First-principles data

crystal, symmetry, system, theory, remark, result, experimental value
NiC2N2SeS, "Cm, #8", spins parallel, PBEsol+SOC, -, maximum atom-resolved spin moment 1.248 Bohr magnetons; maximum absolute m_orb over all atomic sites 0.098 Bohr magnetons, -
MgMn4SeTe4, "R3m, #160", -, PBEsol, -, maximum atom-resolved spin moment 4.331 Bohr magnetons, -
LaNi, Cmcm, -, PBEsol+DMFT, -, largest paramagnetic-state d-shell local moment at long times 0.038 Bohr magnetons; maximum equal-time d-shell moment 1.008 Bohr magnetons; quasiparticle mass enhancement 1/Z 1.131, -
Co2FeAl, "Fm-3m, #225", -, WC, -, mean density of states in a window of roughly ±0.2 eV centred on E_F 0.275 states/eV per atom; avg. Fermi velocity v_F 6.103 10⁵ m/s; degree of spin polarisation around E_F 57.60 %; maximum atom-resolved spin moment 2.718 Bohr magnetons, "CoFe0.5Al0.5 (Pm-3m): ordered moment = 2.68 μB (film, 10 nm, for Fe, 300 K, XMCD sum rules)"
KInSe2, "I-42d, #122", -, HSE06, -, V/N 33.5 A^3/atom, KInSe2 (C2/c): volume = 31.17 Å³/atom (diffraction)
Mg2HfGeO6, "R3, #146", +3.6% uniaxial strain along [0001], PET-MAD-S 1.6+D3(BJ) (machine-learned potential), -, energy difference ΔE with respect to the unstrained lattice 9.656 meV per atom; applied uniaxial stress (σ > 0 for tension) 8.069 GPa, -
MnSeO5, "C2/c, #15", -, PBEsol, -, net magnetization 0.40 μB/atom, -
La2Ir4GeSi3, "P-4m2, #115", -, PBEsol, -, V/N 17.6 A^3/atom, -
RuAsSe, "P21, #4", "+3% biaxial strain in the (001) plane, other dimensions held", PBEsol, -, calculated smallest direct gap 0.945 eV, -
AgAuGa2S4, P2221, -, r2SCAN, -, harmonic average of the effective mass of holes over crystal directions 0.401 m_e, -
C16H12O2Se9, "P-1, #2", -, vdW-DF3-opt2, doubtful, electron effective mass 6.08 m_e, -
Cd3Be2Se4Te, "R3m, #160", -, PET-OMAD-S+D3(BJ) (machine-learned potential), -, "elastic modulus C44 16.73 GPa; Poisson's ratio from the Hill-averaged bulk and shear moduli 0.353; isotropic aggregate V_P 3.820 km s⁻¹; speed of sound (shear waves, polycrystal) 1.823 km s⁻¹; elastic Debye temperature θ_D 212.7 K", -
Nb6W, "C2/m, #12", -, PBEsol, -, V/N 17.1 A^3/atom, -
In2AsP, Imm2, -, LDA, doubtful: it includes the strain energy of another functional's geometry, E_form -0.05 eV per atom, -
S, "Pm-3m, #221", -, r2SCAN, doubtful, avg. Fermi velocity v_F 15.56 10⁵ m/s, -
Sc3Pt2Ga, Immm, "+1% biaxial strain in the (010) plane, other dimensions held", SCAN+rVV10, -, mean density of states in a window of roughly ±0.2 eV centred on E_F 0.522 states/eV per atom, -